Computed values

Within r2SCAN+rVV10, hexagonal MnVC2 (manganese vanadium carbide) [P-6m2] is found to have a density of states within about 0.4 eV of the Fermi level of 0.380 states/eV per atom. Within DFT-LDA, a (110) slab of half-Heusler MnPtSb (t_film = 6.6 Å) is found to have a surface energy of 1.44 J/m². rhombohedral SrHfSbBi [R3m] was studied in GGA-PBEsol, where its formation energy equals -0.64 eV per atom. Within MACE-MPA-0 (machine-learned potential), triclinic TiGeSi2N4O2 [P1] is found to have a formation energy of -1.44 eV per atom. rhombohedral cobalt metatitanate (CoTiO3) [R-3] was studied in GGA-PBEsol (remark: doubtful: it includes the strain energy of another functional's geometry), where its formation energy equals -2.15 eV per atom. Measurements on it find a formation enthalpy of -1207.5 kJ/mol (trigonal, 298 K). Within r²SCAN, a (11-20) slab of rhombohedral ScCdInO4 (scandium cadmium indium oxide) [R3m] (t_film = 6.8 Å) is found to have an ionization energy of 5.82 eV. Within GGA-PBEsol, cubic antiperovskite Ca3PbO (remark: doubtful) is found to have a shear modulus (Hill average) of 43.99 GPa, a Young's modulus (Hill average) of 105.1 GPa, an elastic constant C11 of 102.5 GPa, an elastic constant C12 of 34.87 GPa, an elastic constant C44 of 52.45 GPa and a Poisson's ratio (Hill average) of 0.195. Within r²SCAN, orthorhombic CuNiSn8 intermetallic [C222] is found to have a density of states within about 0.4 eV of the Fermi level of 0.395 states/eV per atom. Zr_Hf^× (site 1 of 2) in trigonal Hf2ZrS3Se3 [P3m1] (36-site supercell, all Δμ = 0 relative to the elemental phases) was studied in PBE+D3(BJ), where its formation energy equals 0.04 eV. Within GGA-PBE, the (010) surface of TiSi2 [Immm] (5.1 Å film) is found to have a density of states at the Fermi level of 0.853 states/eV per atom. Al_Ga in cubic In3GaBr3 (indium gallium bromide) [Pm-3m] (1/4 substitution) was studied in DFT-LDA, where its substitution energy equals 0.30 eV. MoSeTe [R3m] was studied in DFT-LDA, where its electron effective mass equals 0.53 electron masses. Within HSEsol, Si12ON15 [Pm] (remark: doubtful) is found to have a largest spin moment on one atom of 0.000 μB. Within GGA-PBEsol, Li4SiGeO6 [Cm] is found to have an electron effective mass of 0.57 electron masses. Within GGA-PBEsol, the (10-10) surface of delta′-NbN [P63/mmc] (7.7 Å film) is found to have a surface energy of 2.52 J/m². tetragonal ordered K1.5Na0.5Se [P-4m2] was studied in DFT-LDA, where its bulk modulus equals 22 GPa. V_Hf^× in orthorhombic CrTiHfN3 (chromium titanium hafnium nitride) [Imm2] (30-atom host supercell) was studied in GGA-PBE, where its density of states within about 0.4 eV of the Fermi level equals 0.284 states/eV per atom, its spin polarisation near the Fermi level equals -11.99 %, its net spin moment of the cell equals 10.53 μB and its largest spin moment on one atom equals 2.172 μB. Within DFT-LDA, a (10-10) slab of trigonal TaMoN2 (tantalum molybdenum nitride) [P-3m1] (t_film = 7.4 Å) is found to have a mean distance to the nearest neighbour of 2.110 Å, a distance between the film's outermost nuclei of 6.178 Å and a shortest distance between two atoms of 2.076 Å. Within GGA-PBE, Si_Ge^× in orthorhombic WGe2SiO8 [Immm] (24-atom host supercell) is found to have a mean outward shift of the defect site's first shell of neighbours of -0.095 Å and a largest shift of a host atom of 0.148 Å. Within GGA-PBE, V_Ni^× in rhombohedral CoNiSi4 (cobalt nickel silicide) [R-3m] (24-atom host supercell) is found to have a density of states within about 0.4 eV of the Fermi level of 0.249 states/eV per atom. A (11-20) slab of rhombohedral ordered In0.5Ga0.5As0.75Sb0.25 [R3m] (t_film = 8.5 Å) was studied in r²SCAN, where its electron affinity equals 3.81 eV. Within HSE03, Pb substituting for Sc in Sc2Ti2O7 [C2/m] (25% Pb) is found to have a computed widest gap near the Fermi level of 1.984 eV, a computed gap between filled and empty levels of 0.566 eV, a net spin moment of the cell of 0.997 μB and a largest spin moment on one atom of 0.254 μB. Within GGA-PBEsol, Se [Cmmm] is found to have a density of states within about 0.4 eV of the Fermi level of 0.546 states/eV per atom. double perovskite Ba2ScNbO6 was studied in GGA-PBEsol, where its lattice constant a equals 8.187 Å. When it is measured, a = 8.234 Å (X-ray powder diffraction). wurtzite MgTe [P63mc] was studied in r²SCAN, where its lattice constant a equals 4.573 Å and its lattice constant c equals 7.453 Å. Measurements on it find a = 4.54, c = 7.39 Å (wurtzite, 298 K). Within DFT-LDA, a sheet of 4Hb-TaSe2 [P63/mmc] (2 layers) (remark: doubtful) is found to have a work function of 5.68 eV. The (001) surface of FeSi-type RuSi [P213] (21.3 Å film) was studied in r2SCAN+D3(BJ)-ATM, where its work function equals 4.65 eV. H_i^× in cubic ordered Sn0.75Si0.25C [P-43m] (32-site supercell, all Δμ = 0 relative to the elemental phases) was studied in PBE+D3 (remark: doubtful: it includes the strain energy of another functional's geometry), where its formation energy equals 2.39 eV. A (11-20) slab of hexagonal TaWN2 (tantalum tungsten nitride) [P-6m2] (t_film = 5.8 Å) was studied in GGA-PBEsol, where its work function equals 4.55 eV. The (11-20) surface of Cd5S4Te [R3m] (6.3 Å film) was studied in GGA-PBEsol, where its computed smallest direct gap equals 1.603 eV. Experiment gives CdS0.8Te0.2 (alloy, wurtzite, P63mc) an optical gap of 2.0 eV (film, direct allowed transition, optical transmission). Within GGA-PBEsol, monoclinic ordered In0.5Al0.5As0.25Sb0.75 [Pm] is found to have a mean distance from In to its 4 nearest neighbours of 2.752 Å. Within MACE-MPA-0 (machine-learned potential), rhombohedral Ta3Co2WMo3 intermetallic [R3] is found to have a formation energy of 0.09 eV per atom.